PBEsol gives ordered In$_{0.75}$Ga$_{0.25}$Te$_{0.875}$S$_{0.125}$ in Amm2 ([100] axis strained uniaxially by +2%) a volume of 29.5 A^3/atom. LDA predicts that ordered BaZr$_{0.5}$Ti$_{0.5}$O$_3$ in P4mm ([100] axis strained uniaxially by -1%) has a volume of 13.3 A^3/atom. PET-OMat-S (machine-learned potential) gives Hf$_2$CrN$_3$ in P$\bar{3}$m1 a volume of 10.6 A^3/atom. r2SCAN gives In6N3P2As in P3m1 a volume of 20.7 A^3/atom. AM05 gives CuAu-I ordered InGaAs2 in P-4m2 a volume of 25.5 A^3/atom. PBEsol predicts that Ta$_3$WC$_4$ in R$\bar{3}$m has a volume of 10.8 A^3/atom. Stillinger-Weber (force field) predicts that ordered Cd$_{0.5}$Hg$_{0.5}$Te in P$\bar{4}$m2 ([100] axis strained uniaxially by -2%) has a volume of 33.6 A^3/atom. PBEsol gives C14 TiZn$_2$ in P6$_3$/mmc a volume of 14.4 A^3/atom. Measurements on it find a volume of 15.19 Å³/atom (diffraction). SevenNet-0 (machine-learned potential) predicts that cubic potassium fluorosilicate has a volume of 15.7 A^3/atom. Measurements on it find a volume of 14.47 Å³/atom (diffraction). MACE-MPA-0 (machine-learned potential) gives Ba$_2$OCl$_2$ in Ibam a volume of 30.9 A^3/atom. LDA predicts that SrAu$_5$ in P6/mmm has a volume of 20.5 A^3/atom. Measurements on it find a volume of 21.10 Å³/atom (diffraction). LDA predicts that ordered AlTe$_{0.5}$Se$_{0.25}$S$_{0.25}$ in P3m1 (at 1 GPa) has a volume of 25.0 A^3/atom. MACE-MPA-0 (machine-learned potential) gives B$_3$Al$_2$Sb$_5$ in C2 a volume of 22.4 A^3/atom. PET-OMat-S (machine-learned potential) predicts that Nb$_3$W$_3$C$_5$ in Cm ([100] axis strained uniaxially by +0.8%) has a volume of 11.9 A^3/atom. PBEsol predicts that NbTiLaKO6 in F-43m has a volume of 12.3 A^3/atom. PET-MAD-S 1.6 (machine-learned potential) predicts that SnSi$_4$CGe$_4$ in Cm ((001) plane strained biaxially by -0.8%) has a volume of 19.6 A^3/atom. PBE gives GeSi2N4 in Pm a volume of 11.4 A^3/atom. MACE-MPA-0 (machine-learned potential) gives Zr4S5Se3 in Cm a volume of 25.5 A^3/atom. PW91 gives rock-salt ScN in Fm-3m a volume of 11.4 A^3/atom. Experimentally, ScN (Fm-3m) has a volume of 11.39 Å³/atom (diffraction). PET-OMAD-S (machine-learned potential) predicts that BaSr$_2$Ge$_3$O$_9$ in P4/mmm has a volume of 11.3 A^3/atom. PBEsol predicts that rutile-type nickel(II) fluoride ((001) plane strained biaxially by -0.8%) has a volume of 10.8 A^3/atom. Experimentally, unstrained NiF2 (P42/mnm) has a volume of 11.11 Å³/atom (diffraction). MACE-MPA-0 (machine-learned potential) gives KAsO2 in Pbcm (+1% biaxial strain in the (100) plane) a volume of 19.8 A^3/atom. Measurements on unstrained KAsO2 (Pbcm) find a volume of 18.03 Å³/atom (diffraction). SCAN predicts that rock-salt hafnium carbide in Fm$\bar{3}$m has a volume of 12.3 A^3/atom. MACE-MPA-0 (machine-learned potential) gives GaAlO$_3$ in R$\bar{3}$c a volume of 9.5 A^3/atom.